Calculated properties

Calculations on the point defect Si_Ga (site 2 of 2) in tetragonal LiCuGa₂Se₄ (I4̄) (sublattice concentration 1/8) with r2SCAN yield a unit cell dimension a of 5.718 angstrom, a lattice parameter c of 11.05 angstrom, an average nearest-neighbor distance at the 4-coordinate dopant site of 2.448 angstrom and a change in cell volume per atom of 0.624 %.
With PBE+D3(BJ), we obtain for trigonal Mo₃NbS₄Se₄ (P3m1) a unit cell dimension a of 3.251 angstrom and a lattice parameter c of 24.57 angstrom.
With LDA, we obtain for the point defect S_Se in tetragonal TlSe (I4/mcm) (sublattice concentration 1/16) a unit cell dimension a of 7.816 angstrom, a lattice parameter c of 6.880 angstrom, an average nearest-neighbor distance at the 2-coordinate dopant site of 2.568 angstrom and a change in cell volume per atom of -0.445 %.
With PBEsol, we obtain for the point defect P_Si in Si (1.85% P doping) a unit cell dimension a of 5.428 angstrom, an average nearest-neighbor distance at the 4-coordinate dopant site of 2.350 angstrom and a change in cell volume per atom of -0.422 %.
Calculations on Cu substituting for Ni in Fe6PtNi (Fm-3m) (1 in 4) with PBE yield a unit cell dimension a of 7.350 angstrom, an average nearest-neighbor distance at the 12-coordinate dopant site of 2.610 angstrom and a change in cell volume per atom of 0.193 %.
When NbPd3 (I4/mmm) is measured, a = 3.87, c = 7.96 Å (diffraction). Calculations on D022 NbPd3 (I4/mmm) with PBEsol yield a unit cell dimension a of 3.876 angstrom and a lattice parameter c of 7.959 angstrom.
With PBEsol, we obtain for InAl4Sb5 (P1) a unit cell dimension a of 4.413 angstrom, a length of lattice vector b of 4.413 angstrom and a lattice parameter c of 18.15 angstrom.
Calculations on the point defect Ti_Mn (site 1 of 2) in orthorhombic Mn₃Co₃Sn₂ (Amm2) (16.7% Ti doping) with PBE yield a unit cell dimension a of 4.354 angstrom, a length of lattice vector b of 5.672 angstrom, a lattice parameter c of 9.196 angstrom, an average nearest-neighbor distance at the 12-coordinate dopant site of 2.745 angstrom and a change in cell volume per atom of 2.559 %.
Calculations on monoclinic Sc₃In₃AlN₇ (Cm) with PBEsol yield a unit cell dimension a of 13.86 angstrom, a length of lattice vector b of 3.179 angstrom and a lattice parameter c of 7.767 angstrom.
Calculations on rhombohedral Al₅P₃Sb₂ (R3m) with PBE yield a unit cell dimension a of 4.090 angstrom, a lattice parameter c of 50.38 angstrom, a density ρ of 3.217 g/cm3, a mean nearest-neighbour distance of 2.444 angstrom and a minimum nearest-neighbour distance of 2.384 angstrom.
With PBE, we obtain for the point defect Al_Sn in shandite-type Co₃InSnS₂ (sublattice concentration 1/4) a unit cell dimension a of 5.265 angstrom, a lattice parameter c of 13.62 angstrom, an average nearest-neighbor distance at the 6-coordinate dopant site of 2.573 angstrom and a change in cell volume per atom of -1.558 %.
With PBE, we obtain for Bi substituting for Ni in NiS (R-3m) (1 in 14) a unit cell dimension a of 3.509 angstrom, a lattice parameter c of 7.996 angstrom, an average nearest-neighbor distance at the 6-coordinate dopant site of 2.817 angstrom and a change in cell volume per atom of 6.508 %.
With PBEsol, we obtain for trigonal GaAl₃As₄ (P3̄m1) a unit cell dimension a of 3.733 angstrom and a lattice parameter c of 12.11 angstrom.
In experiments on MnTe (hexagonal, P63/mmc), the density is 6 g/cm³ (298 K). With LDA, we obtain for MnTe (P63/mmc) a unit cell dimension a of 3.957 angstrom, a lattice parameter c of 5.095 angstrom, a density ρ of 8.775 g/cm3, a mean nearest-neighbour distance of 2.581 angstrom and a minimum nearest-neighbour distance of 2.547 angstrom.
Measurements on Zr3Ni3Sb4 (I-43d) find a = 9.066 Å (Guinier powder X-ray diffraction). Calculations on cubic Zr₃Ni₃Sb₄ (I4̄3d) with r2SCAN yield a unit cell dimension a of 9.093 angstrom.
Experimentally, Fe (Fm-3m) has a = 3.591 Å (γ, fcc, 295 K). Experimentally, Fe (Im-3m) has a density of 7.86 g/cm³ (pure). With PBEsol, we obtain for cubic Fe (Fm3̄m) a unit cell dimension a of 3.405 angstrom, a density ρ of 9.392 g/cm3, a mean nearest-neighbour distance of 2.408 angstrom and a minimum nearest-neighbour distance of 2.408 angstrom.
Calculations on RuSi2 (Fm-3m) with PBE yield a unit cell dimension a of 5.677 angstrom, a density ρ of 5.707 g/cm3, a mean nearest-neighbour distance of 2.458 angstrom and a mean Ru–neighbor distance (8 nearest neighbors) of 2.458 angstrom.
Calculations on the point defect Sb_Si (12-fold site) in C49-TiSi₂ (5% Sb doping) with r2SCAN yield a unit cell dimension a of 3.552 angstrom, a length of lattice vector b of 13.73 angstrom, a lattice parameter c of 3.590 angstrom, an average nearest-neighbor distance at the 12-coordinate dopant site of 2.875 angstrom and a change in cell volume per atom of 2.829 %.
With PBEsol, we obtain for the point defect Cr_Ni (4-fold site) in orthorhombic LaNi₂As₂ (Cmme) (sublattice concentration 1/12) a unit cell dimension a of 5.943 angstrom, a length of lattice vector b of 5.963 angstrom, a lattice parameter c of 9.433 angstrom, an average nearest-neighbor distance at the 4-coordinate dopant site of 2.466 angstrom and a change in cell volume per atom of 0.765 %.
Calculations on the point defect Cu_Au (9-fold site) in hexagonal RbAu₄In₆ (P6̄m2) (25% Cu doping) with r2SCAN yield a unit cell dimension a of 8.125 angstrom, a lattice parameter c of 4.415 angstrom, an average nearest-neighbor distance at the 9-coordinate dopant site of 2.840 angstrom and a change in cell volume per atom of -3.005 %.
Calculations on the point defect Mg_Al (site 1 of 2) in trigonal InAlP₂ (P3m1) (sublattice concentration 1/8) with PBE yield a unit cell dimension a of 4.046 angstrom, a lattice parameter c of 13.38 angstrom, an average nearest-neighbor distance at the 4-coordinate dopant site of 2.529 angstrom and a change in cell volume per atom of 0.766 %.
In the lab, NiAs (P63/mmc) shows a = 3.62, c = 5.04 Å (NiAs type) and a density of 7.78 g/cm³ (nickeline, from specific gravity). With PBE, we obtain for nickeline (NiAs) a unit cell dimension a of 3.649 angstrom, a lattice parameter c of 5.047 angstrom, a density ρ of 7.626 g/cm3, a mean nearest-neighbour distance of 2.455 angstrom and a minimum nearest-neighbour distance of 2.455 angstrom.
With PBEsol, we obtain for trigonal Co₃Ni₄Cu (P3m1) a unit cell dimension a of 2.456 angstrom and a lattice parameter c of 16.09 angstrom.
With PBE, we obtain for W substituting for Mo in ScTaMo4 (F-43m) (25% W) a unit cell dimension a of 7.515 angstrom, an average nearest-neighbor distance at the 6-coordinate dopant site of 2.665 angstrom and a change in cell volume per atom of 0.532 %.
Experimentally, CaSeO4 (I41/a) has a = 5.047, c = 11.664 Å (tetragonal). With r2SCAN, we obtain for CaSeO4 (I41/a) a unit cell dimension a of 5.053 angstrom and a lattice parameter c of 11.63 angstrom.
Calculations on the point defect C_N (next to 3 Si) in hexagonal Ge₃Si₃N₈ (P6̄) (sublattice concentration 1/16) with PBE yield a unit cell dimension a of 7.979 angstrom, a lattice parameter c of 3.023 angstrom, an average nearest-neighbor distance at the 3-coordinate dopant site of 1.836 angstrom and a change in cell volume per atom of 1.507 %.
As measured, Sc3CoC4 (Immm) has a = 3.395, b = 4.375, c = 11.997 Å (high-temperature orthorhombic, single crystal, 300 K, single-crystal X-ray diffraction, on the paper's own axes). Calculations on Sc3CoC4 (Immm) with r2SCAN yield a unit cell dimension a of 3.440 angstrom, a length of lattice vector b of 4.322 angstrom, a lattice parameter c of 11.95 angstrom, a density ρ of 4.522 g/cm3, a mean nearest-neighbour distance of 1.871 angstrom and a minimum nearest-neighbour distance of 1.450 angstrom.
Calculations on the point defect Si_Bi in half-Heusler YPtBi (sublattice concentration 1/8) with r2SCAN yield a unit cell dimension a of 6.667 angstrom, an average nearest-neighbor distance at the 4-coordinate dopant site of 2.697 angstrom and a change in cell volume per atom of -1.711 %.
With PBE, we obtain for the point defect C_N (site 3 of 4) in monoclinic Sc₄In₃N₇ (C2/m) (sublattice concentration 1/14) a unit cell dimension a of 10.33 angstrom, a length of lattice vector b of 4.624 angstrom, a lattice parameter c of 7.267 angstrom, an average nearest-neighbor distance at the 6-coordinate dopant site of 2.302 angstrom and a change in cell volume per atom of 0.809 %.
Calculations on the point defect Fe_Cu in orthorhombic TiCuAl₄ (Cmmm) (sublattice concentration 1/4) with PBEsol yield a unit cell dimension a of 8.907 angstrom, a length of lattice vector b of 11.06 angstrom, a lattice parameter c of 4.313 angstrom, an average nearest-neighbor distance at the 10-coordinate dopant site of 2.563 angstrom and a change in cell volume per atom of -1.228 %.
Calculations on trigonal In₃AsSb₂ (P3m1) with PBEsol yield a unit cell dimension a of 4.512 angstrom and a lattice parameter c of 11.05 angstrom.
Calculations on the point defect Nb_Ta in orthorhombic TaRe (Cmmm) (sublattice concentration 1/16) with LDA yield a unit cell dimension a of 3.145 angstrom, a length of lattice vector b of 4.512 angstrom, a lattice parameter c of 4.400 angstrom, an average nearest-neighbor distance at the 8-coordinate dopant site of 2.724 angstrom and a change in cell volume per atom of -0.016 %.